Crystal	Symmetry	System	Theory	Remark	Result	expt.
Te2Zr	No. 164	neutral interstitial tellurium (Te_i), supercell of 27 atoms, under tellurium-rich conditions	SevenNet-l3i5 (machine-learned potential)	doubtful: it includes the strain energy of another functional's geometry	energy of formation 2.03 eV	-
1T-Se2Ta	-	ε_biaxial = -3%, strain plane (0001)	PBE+D3(BJ)	-	density of electronic states g(E) within roughly 0.4 eV on either side of the Fermi level 0.455 states/eV per atom	-
Al3NbTi2(10-10) surface	No. 164	11.7 Å thick	GGA-PBEsol	-	density of electronic states g(E) within roughly 0.2 eV on either side of the Fermi level 0.835 states/eV per atom	-
ordered Ba0.5Sr1.5CuO3	No. 5	substitutional lithium on the copper site (LiCu) (site 1 of 2), dopant: Li, 16.7%	GGA-PBEsol	-	lattice parameter along the a axis 5.323 Å; b 12.68 Å; c 5.315 Å; average distance from the impurity site to the 4 nearest atoms 2.072 Å; per-atom volume change ΔV/V0 -0.099 %	-
ordered HfRuAs0.5P0.5	No. 174	substitutional lead on the arsenic site (PbAs) (next to 6 Hf and 3 Ru), on 1 of 6 sublattice sites	PET-OMat-S (machine-learned potential)	-	ΔE_sub 3.02 eV	-
ordered AlAs0.75P0.25	No. 215	-	PBEsol+D3(BJ)	-	electron effective mass 0.29 m0	-
ordered Ta0.5Nb0.5C(0 1 0) surface	No. 166	9.4 Å thick	r²SCAN	-	density of electronic states g(E) within roughly 0.2 eV on either side of the Fermi level 0.335 states/eV per atom	-
CdAs	Pbca	-	GGA-PBE	-	lattice parameter along the a axis 6.106 Å; b 7.937 Å; c 8.170 Å; crystal density 6.285 g/cm³; average nearest-neighbour interatomic distance 2.577 Å; shortest interatomic distance 2.476 Å	a = 5.993, b = 7.819, c = 8.011 Å (powder, X-ray diffraction, on the paper's own axes), density = 6.63 g/cm³ (orthorhombic)
Al2Ir	No. 123	substitutional nickel on the iridium site (NiIr), on 1 of 8 sublattice sites	GGA-PBEsol	-	density of electronic states g(E) within roughly 0.4 eV on either side of the Fermi level 0.350 states/eV per atom	-
ordered LiZn0.25Cd0.75P	No. 215	-	PET-OMAD-S+D3(BJ) (machine-learned potential)	-	K0 71 GPa	-
rutile VO2	P42/mnm	(100) surface, 11.3 Å film	GGA-PBE	-	density of electronic states g(E) within roughly 0.2 eV on either side of the Fermi level 0.443 states/eV per atom; degree of spin polarisation around EF 92.42 %; maximum local spin moment 1.290 Bohr magnetons	-
Co2SnV	No. 225	-	GGA-PBE	-	theoretical electronic band gap 0.00 eV	-
CoSiV	No. 216	substitutional arsenic on the silicon site (As_Si), on 1 of 8 sublattice sites	GGA-PBE	-	lattice parameter along the a axis 5.440 Å; average distance from the impurity site to the 4 nearest atoms 2.369 Å; per-atom volume change ΔV/V0 0.622 %	-
IrNiSi2(1 0 0) surface	No. 31	12.2 Å thick	optB88-vdW	-	E_vac − EF 5.13 eV	-
ordered PtGe0.5Si0.5(0 1 0) surface	No. 11	7.4 Å thick	GGA-PBE	-	density of electronic states g(E) within roughly 0.2 eV on either side of the Fermi level 0.419 states/eV per atom	-
MnP-type NiSi	No. 62	substitutional arsenic on the silicon site (AsSi), on 1 of 16 sublattice sites	r²SCAN	-	ΔE_sub 0.73 eV	-